Calculated properties

cubic KTlCr₂F₆ (No. 225), (001) in-plane biaxial strain of +3% by AM05 → largest spin moment on one atom 3.721 μB, energy relative to the unstrained cell 9.658 meV/atom, mean in-plane stress, positive in tension 3.417 GPa
tetragonal LiNiO₂ (No. 123), at the lattice parameters of LiTiO₂ by LDA+U (remark: doubtful) → largest spin moment on one atom 1.551 μB
trigonal GaVCGe (No. 156), at 1.5 GPa by PBEsol (remark: doubtful) → largest spin moment on one atom 1.343 μB
LiFeSn4 (I4/mcm) by PBE → largest spin moment on one atom 1.380 μB
tetragonal LiSrMn₂F₁₁ (No. 140) by r2SCAN → largest spin moment on one atom 2.790 μB
Ti2CrS2Se4 (P3m1) by HSE06 → largest spin moment on one atom 3.059 μB
cubic CaCo₃Mn₄O₁₂ (No. 204) by r2SCAN → largest spin moment on one atom 3.470 μB
rhombohedral ScBi₂FeO₆ (No. 146), (0001) in-plane biaxial strain of +1% by r2SCAN (remark: not the ground state) → largest spin moment on one atom 3.861 μB
rhombohedral Ni₃TeO₆ (No. 146), FM state by PBE+U → largest spin moment on one atom 1.672 μB [expt.: Ni3TeO6 (R3): ordered moment 1.93 μB (for Ni, 1.5 K, neutron powder diffraction)]
spinel MgV₂O₄ by PBE (remark: not the ground state) → largest spin moment on one atom 1.811 μB, energy relative to the Imma structure -59.31 meV/atom [expt.: ordered moment 0.47 μB (for V, the component along c, at a low temperature, by neutron diffraction, on a single crystal)]
rhombohedral BaFe₂TiO₆ (No. 146) by r2SCAN+rVV10 → largest spin moment on one atom 3.933 μB
triclinic CuMnO₂ (No. 2) by PBE → largest spin moment on one atom 3.551 μB [expt.: ordered moment 3.03 μB (triclinic low-temperature crednerite (C-1 setting), for Mn, 4 K, neutron powder diffraction)]
tetragonal MgFe₂O₄ (No. 141), uniaxial [100] strain of -2.4%, laterally clamped by WC → largest spin moment on one atom 3.824 μB [expt.: MgFe2O4 (spinel, Fd-3m): ordered moment 3.89 μB (for Fe, Fe3+ on tetrahedral A site, 14 mol% Mg on A sites, neutron diffraction)]
orthorhombic CuF₂ (No. 61) by LDA+U → largest spin moment on one atom 0.775 μB [expt.: CuF2 (P21/c): ordered moment 0.75 μB (for Cu, at 1.9 K, by neutron diffraction, on a powder)]
AgFeC2O6 (R-3), -3% uniaxial strain along [0001] by LDA+U (remark: not the ground state) → largest spin moment on one atom 4.224 μB
tetragonal SrLa₂Fe₂O₇ (No. 107) by r2SCAN → largest spin moment on one atom 3.970 μB